{"compound": "lanthanum hafnate pyrochlore", "method": "HSE06", "energy of formation [eV/atom]": -3.69}
{"compound": "Pb3B2O6", "space_group": "P-1", "method": "HSE06", "energy of formation [eV/atom]": -1.73}
{"compound": "TaSc3N4", "space_group": "R-3m", "method": "r2SCAN", "energy of formation [eV/atom]": -1.96}
{"compound": "ZnLaPO", "space_group": "P4/nmm", "method": "r2SCAN", "energy of formation [eV/atom]": -2.09}
{"compound": "Ca2Ni5B4", "space_group": "C2/m", "system": "no spin", "method": "r2SCAN", "energy of formation [eV/atom]": -0.36}
{"compound": "Sc2SBr2", "space_group": "R-3m", "method": "r2SCAN+D4", "energy of formation [eV/atom]": -2.00}
{"compound": "ZrCa6O8", "space_group": "Fm-3m", "method": "HSE06", "energy of formation [eV/atom]": -3.14}
{"compound": "Pd8LiSb2", "space_group": "Immm", "method": "r2SCAN", "energy of formation [eV/atom]": -0.39}
{"compound": "La3Pt2", "space_group": "R-3", "method": "r2SCAN", "energy of formation [eV/atom]": -1.05}
{"compound": "Cd7Ag", "space_group": "P-6m2", "method": "PBEsol", "energy of formation [eV/atom]": -0.03}
{"compound": "Ti3ZrSr4O12", "space_group": "I4mm", "method": "HSE06", "energy of formation [eV/atom]": -3.29}
{"compound": "monoclinic molybdenum ditelluride", "observed": "formation enthalpy -84 kJ/mol, or -0.2902 eV/atom (powder, 298.15 K, quoted from O'Hare and Hope)", "method": "r2SCAN+rVV10", "energy of formation [eV/atom]": -0.29}
{"compound": "TiGe", "space_group": "Pnma", "method": "r2SCAN", "energy of formation [eV/atom]": -0.63}
{"compound": "BiMnO5As", "space_group": "P-1", "method": "r2SCAN+U", "energy of formation [eV/atom]": -1.69}
{"compound": "In2(CN2)3", "space_group": "R-3c", "method": "r2SCAN+rVV10", "energy of formation [eV/atom]": -0.07}
{"compound": "NiVF6", "space_group": "R-3", "method": "r2SCAN", "energy of formation [eV/atom]": -2.81}